Calculated properties

Calculations on Ti2Ru3P2 in R3m with PBEsol yield a volume per atom of 14 Å3/atom.
With PBEsol+DMFT, we obtain for MnCo2In3 in Cmmm, No. 65 a maximum long-time d-shell magnetic moment in the paramagnetic phase of 3.410 μB and a maximum equal-time d-shell moment of 3.578 μB.
Calculations on CsRb2MgBr5 in Immm, No. 71 ((100) plane strained biaxially by +0.75%) with DD-r2SCANH+SOC yield a calculated band-gap energy of 6.8 eV.
Calculations on PtTe5 in P2/m, No. 10 (+2.25% shear deformation between [010] and [100]) with PET-OMat-S (machine-learned potential) yield an energy difference ΔE with respect to the unstrained lattice of 1.327 meV per atom and a shear component of the stress tensor of 0.632 GPa.
Calculations on LiAgS in Cmme, No. 67 with WC yield a calculated band-gap energy of 1.7 eV.
Calculations on Cd2Zn3S2Se3 in Imm2, No. 44 (-2.25% [010] uniaxial strain, lateral dimensions fixed) with LDA yield an energy difference ΔE with respect to the unstrained lattice of 4.009 meV per atom and a uniaxial stress (tension positive) of -2.574 GPa.
With PBEsol+DMFT, we obtain for TaVB4 in P6/mmm, No. 191 a calculated band-gap energy of 0.0 eV.
With r²SCAN, we obtain for CrC in Fm-3m, No. 225 a net magnetic moment μ of 0.9 μ_B/atom.
With HSE06, we obtain for KCsMg2As2 in P4mm a calculated band-gap energy of 1.7 eV.
Calculations on C15 NbCo2 in Fd-3m (+2% biaxial strain in the (001) plane) with r²SCAN yield a near-Fermi-level density of states (DOS, window half-width ≈ 0.2 eV) of 1.533 states/eV per atom, an energy difference ΔE with respect to the unstrained lattice of 12.57 meV per atom and an avg. in-plane stress (+ = tension) of 7.701 GPa.
With rev-vdW-DF2, we obtain for ScRuPtSn in I-4m2, No. 119 a volume per atom of 17 Å3/atom.
With r²SCAN, we obtain for Fr2NbSeI3Cl2 in Cm, No. 8 a volume per atom of 41 Å3/atom.
With DD-r2SCANH, we obtain for ZnO ((10-10) plane strained biaxially by -1.2%) a calculated direct band gap of 3.341 eV. Measurements on unstrained ZnO (P63mc) find a band gap of 3.2 eV (300 K).
Calculations on NbAg2Au2 in Cm with HSE06 yield an E_f of 0.1 eV/atom.
With LDA, we obtain for SnSiSe3 in R-3, No. 148 a volume per atom of 24 Å3/atom.
With HSE06, we obtain for AlAs a calculated band-gap energy of 2.1 eV. When AlAs (F-43m) is measured, the band gap is 2.2 eV (0 K).
With HISS, we obtain for ZnPb2I6 in C2/m, No. 12 a calculated direct band gap of 3.252 eV.
Calculations on Co10TiAl in Imm2, No. 44 with LDA yield a near-Fermi-level density of states (DOS, window half-width ≈ 0.4 eV) of 1.340 states/eV per atom, a spin polarization near the Fermi level of -40.92 % and a maximum site-projected spin moment of 1.236 μB.
With r²SCAN, we obtain for Ta3Mn3Ir3Al2Tl in Imm2 a volume per atom of 15 Å3/atom.
Calculations on half-Heusler ZrPdSn with PET-MAD-S 1.6 (machine-learned potential) (remark: without LO-TO splitting) yield a top zone-centre optical mode of 200 cm^-1.
Calculations on Pb6STe5 in C2/m with PBEsol yield a unit-cell edge length a of 23.31 Å, a b lattice parameter of 4.493 Å, a cell length c of 7.779 Å, a density of 8.273 g/cm^3, an average nearest-neighbor distance of 3.124 Å and a lattice angle β of the conventional cell of 109.5 degrees.
Calculations on Ti2NiAg in P4/mmm, No. 123 (at the lattice parameters of Sc2NiAg) with BEEF-vdW yield a net magnetic moment μ of 0.6 μ_B/atom.
Calculations on Ta2O5 in Cmmm (at 3 GPa) with GLLB-SC yield a calculated direct band gap of 5.097 eV. In the lab, Ta2O5 (Amm2) at ambient pressure shows a band gap of 4.0 eV (powder, diffuse reflectance).
Calculations on PbGe8Si3 in P3m1, No. 156 (+2.25% shear deformation between [1-100] and [11-20]) with SOGGA (remark: without LO-TO splitting) yield a top zone-centre optical mode of 383 cm^-1.